- GeSi3C4 (I-42m): r²SCAN cell volume per atom 11 Å3/atom
- MgZnP4 (P21/c): the study of doping limits (r2SCAN, against HSE06's band edges) E_F − E_V at the p-type doping limit -0.43 eV, n-type doping limit below the conduction band minimum -0.29 eV
- YGaO3 (Pnma), interstitial H: the study of a defect in DD-RSH-CAM (on r2SCAN+rVV10's structures) E_C − E_D of interstitial hydrogen (DD-RSH-CAM) 1.07 eV, acceptor charge transition level (CTL) of the defect above E_V in DD-RSH-CAM 4.99 eV, deepest defect level from the nearest band edge (DD-RSH-CAM) 1.07 eV
- Li4OBrCl (P4/nmm): HSE theoretical direct band gap 6.55 eV, theoretical band gap with SOC 6.28 eV
- CaY2O4 (Fd-3m): r²SCAN cell volume per atom 16 Å3/atom
- N30 Ti29 (P3m1): r²SCAN ΔH_f -1.9 eV per atom
- (110)-oriented K2 O6 Ta1 W1 surface (Fm-3m): r²SCAN work function φ 3.6 eV
- CaPbSn2O6 (Pmc21): HSE theoretical direct band gap 3.70 eV, theoretical band gap with SOC 3.12 eV, ρ 7.46 g/cm^3, energy relative to competing phases 59 meV per atom
- Ge3 Sb2 Se6 (P3m1): r2SCAN+D4 ΔH_f -0.2 eV per atom
- Al2 Ru3 (I4/mmm): r²SCAN ρ 8.90 g/cm^3, energy relative to competing phases 39 meV per atom, cohesive energy per atom 5.75 eV per atom, total DOS at the Fermi energy 0.56 per eV per atom
- double perovskite tricalcium tungstate: HSE theoretical direct band gap 4.98 eV, theoretical band gap with SOC 4.70 eV, ρ 5.17 g/cm^3, energy relative to competing phases 21 meV per atom [expt.: band gap = 3.6 eV (powder, diffuse reflectance)]
- Hf2 N1 Zr1 (P63/mmc): r²SCAN cell volume per atom 18 Å3/atom